When MgZr3N (Pm-3m) is calculated with SCAN, the cell volume per atom is 18.4 Å³ per atom.
When Co4ZnSi3 (R3, No. 146) (-1.6% biaxial strain in the (0001) plane) is calculated with r2SCAN, the out-of-plane strain ε⊥ for the (0001) orientation is 1.171 %.
We ran PBEsol on TiFeCoIn (F-43m, No. 216) and found that its density of states within about 0.2 eV of the Fermi energy is 0.313 states/eV per atom, its mean Fermi speed is 2.173 10⁵ m/s, its polycrystalline shear modulus in the Voigt-Reuss-Hill approximation is 94.48 GPa, its E_VRH is 243.1 GPa, its C11 is 304.7 GPa and its C12 is 132.2 GPa.
When Sc2GeO5 (C2/c, No. 15) (-2% uniaxial strain along [010]) is calculated with r2SCAN, the length of lattice vector a is 10.99 Å, the unit-cell edge length b is 10.28 Å, the c-axis lattice parameter is 10.71 Å, the crystallographic density Dx is 3.999 g/cm³, the mean nearest-neighbour (NN) spacing is 1.863 Å and the minimum distance from Sc to its nearest neighbors is 2.027 Å.
We ran LDA on C10H8As3O6V (C2, No. 5) (remark: doubtful: it includes the strain energy of another functional's geometry) and found that its formation energy is -0.24 eV atom⁻¹.
When ordered Hf0.5Zr0.5Se5 (Amm2, No. 38) (-1.2% biaxial strain in the (001) plane) is calculated with HSE06+D3(BJ), the ΔE vs. the undeformed cell is 3.216 meV per atom and the avg. in-plane stress (+ = tension) is -1.807 GPa.
We ran PBEsol on Co2Si (P-62m) and found that its magnetic moment is 0.38 μB/atom.
We ran rMS-RPBEl on MnCoIn (I4mm, No. 107) and found that its magnetic moment is 1.71 μB/atom.
We ran r2SCAN on NbMoCu2Al4 (P-4m2, No. 115) and found that its density of states within about 0.4 eV of the Fermi energy is 0.597 states/eV per atom.
We ran r²SCAN+D3(BJ) on C6H8As2 (P21/c, No. 14) (at 2 GPa) and found that its CBM effective mass is 0.38 m_e.
We ran SOGGA on gallium(III) antimonide (P42/mnm, No. 136) and found that its cell volume per atom is 29.9 Å³ per atom.
We ran PBEsol on Ag2CdSiSSe3 (Cm, No. 8) and found that its theoretical direct gap Eg,dir is 0.496 eV.
When W2RuCo3 (R-3m, No. 166) (on the lattice of Nb2RuCo3) is calculated with r2SCAN, the magnetic moment is 0.91 μB/atom.
When In2GaBNP3 (P1, No. 1) (+1% biaxial strain in the (010) plane) is calculated with PBEsol (remark: doubtful: the gap is so narrow that the bands may be inverted), the CBM effective mass is 0.18 m_e.
We ran r²SCAN+D3(BJ) on dimorphite (As4S3) (Pnma) (-0.5% biaxial strain in the (001) plane) and found that its cell volume per atom is 26.2 Å³ per atom. Measurements on unstrained As4S3 (Pnma) find a volume of 26.08 Å³/atom (diffraction).
When HfNbS4 (P2/m, No. 10) is calculated with optB88-vdW, the theoretical band-gap energy is 0.00 eV.
We ran r2SCAN on TaPd6Ni2 (C2/m) and found that its density of states within about 0.2 eV of the Fermi energy is 0.842 states/eV per atom.
When Ta2MnAu9 (P4/mmm) is calculated with optPBE-vdW, the cell volume per atom is 18.1 Å³ per atom.
When La2Sc2HfZrPt4 (C222, No. 21) is calculated with HSE06, the density of states within about 0.2 eV of the Fermi energy is 0.632 states/eV per atom.
We ran SevenNet-0 (machine-learned potential) on Ca2Ag2ZrSe4S (Cm, No. 8) and found that its polycrystalline shear modulus in the Voigt-Reuss-Hill approximation is 18.41 GPa, its E_VRH is 49.06 GPa, its Poisson's ratio from the Hill-averaged bulk and shear moduli is 0.332, its longitudinal acoustic velocity (polycrystalline average) is 3.788 km/s, its polycrystalline transverse sound velocity is 1.899 km/s and its Debye temperature ΘD from the average sound velocity is 220.1 K.
When Hf2Ti2PdCu (Cmmm) is calculated with PBEsol, the cell volume per atom is 16.9 Å³ per atom.
When Ca2MgSO6 (Fm-3m, No. 225) is calculated with SevenNet-0 (machine-learned potential), the lowest zone-center optical phonon frequency (negative if imaginary) is -176.2 cm-1.
We ran WC on Ga2BN3 (Imm2, No. 44) (at 10 GPa) and found that its cell volume per atom is 9.1 Å³ per atom.
When C12H4Cl4S4 (P21/c, No. 14) (at 3 GPa) is calculated with LDA, the directionally averaged hole effective mass (harmonic mean) is 4.983 m_e.
When bismuth selenide iodide (P21/m, No. 11) (+1% biaxial strain in the (100) plane) is calculated with rev-vdW-DF2, the CBM effective mass is 0.22 m_e.
When Mg3Al2S6 (R3, No. 146) is calculated with PBEsol, the cell volume per atom is 22.7 Å³ per atom.
When KLiSn4Cl10 (I422, No. 97) is calculated with PBEsol, the cell volume per atom is 25.2 Å³ per atom.
We ran r2SCAN on BaLaNaS3 (Cmcm, No. 63) and found that its CBM effective mass is 0.63 m_e.
When Mg3La4Sn (R-3m, No. 166) is calculated with SCAN (remark: doubtful: it includes the strain energy of another functional's geometry), the formation energy is -0.34 eV atom⁻¹.
We ran r²SCAN+D3(BJ)-ATM on Al3NbO7 (Pnma, No. 62) and found that its theoretical band-gap energy is 3.04 eV.
When 1T-tantalum disulphide (-1.5% uniaxial strain along [11-20]) is calculated with r²SCAN+D3(BJ), the length of lattice vector a is 3.361 Å, the c-axis lattice parameter is 5.937 Å, the crystallographic density Dx is 7.073 g/cm³, the mean nearest-neighbour (NN) spacing is 2.459 Å, the minimum distance from S to its nearest neighbors is 2.459 Å and the longest S–X distance (X = first-shell neighbor) is 2.466 Å. In experiments on unstrained TaS2 (1T, P-3m1), a = 3.36, c = 5.9 Å (298 K, powder X-ray diffraction). In experiments on unstrained TaS2 (1s, P-3m1), the density is 7.1 g/cm³ (pycnometry).
We ran SevenNet-l3i5 (machine-learned potential) on CaAg6Sn2 (P4/mmm, No. 123) (remark: doubtful: it relaxed to a cell whose proportions differ from the given one's by over 8%) and found that its cell volume per atom is 21.9 Å³ per atom.